Computed values

intermetallic HoCoCd₂Ga₃ (P-4m2, no. 115), (001) in-plane biaxial strain of -3%
functional: MACE-MPA-0 (machine-learned potential)
volume: 19 Å³ per atom

platinum cobalt silicide (PtCo₃Si₄) (Amm2, no. 38), under +3.38% shear between [100] and [001]
functional: PBE
density of states N(E) averaged over approximately E_F ± 0.2 eV: 0.571 states/eV per atom
spin polarisation in the vicinity of the Fermi level: -30.60 %
largest local spin magnetic moment μ_spin: 0.430 μB

PbSiP₂ (R3m, no. 160), at p = 2 GPa
functional: PBE+SOC
calculated band-gap energy: 0.0 eV

Ga3P2As (P3m1), +5.4% shear strain between [1-100] and [0001]
functional: GLLB-SC
directionally averaged hole effective mass (harmonic mean): 0.212 mₑ

TiC (P63mc)
functional: PBEsol
density of states N(E) averaged over approximately E_F ± 0.2 eV: 0.123 states/eV per atom

Be3C2Ge (P63/mmc)
functional: PET-OMat-S (machine-learned potential)
volume: 9 Å³ per atom

GaN (gallium mononitride), (0001) in-plane biaxial strain of +1%
functional: rSCAN
volume: 12 Å³ per atom
experimental value: unstrained GaN (P63mc): volume 11.52 Å³/atom (diffraction)

PbSi4C5 (P3m1)
functional: r2SCAN+D3(BJ)
volume: 12 Å³ per atom

c-boron monophosphide
functional: PBE
mean electronic dielectric constant ε_∞: 9.115
long-wavelength refractive index n_∞ averaged over polarisation directions: 3.019
refractive index difference n_e − n_o: 0.000
experimental value: electronic permittivity 8.6 (zincblende), refractive index 3.25 (at 589 nm)

Sc2YAlO6 (Cm)
functional: PBE
calculated band-gap energy: 3.7 eV

FeNiP₂Br₂ (Pm, no. 6)
functional: PET-OMat-S (machine-learned potential)
lowest zone-center optical phonon frequency (negative if imaginary): 93.12 cm-1

intermetallic SrMgCuBi₂ (P3m1, no. 156)
functional: MACE-MPA-0 (machine-learned potential)
remark: without LO-TO splitting
highest optical phonon frequency at Γ: 239 cm-1